CdAg$_{2}$GeS$_{4}$ (I-42m) was studied in B3LYP, where its calculated E$_{g}$ equals 1.94 eV. When CdAg2GeS4 (Pna21) is measured, the band gap is 2.32 eV (UV/vis/NIR diffuse reflectance).

Within PBEsol, Sn$_{3}$Co$_{6}$V$_{2}$Ti (Immm) (at 8 gigapascals) is found to have a lowest ω$_{opt}$(Γ) (< 0 if imaginary) of 86.18 1/cm.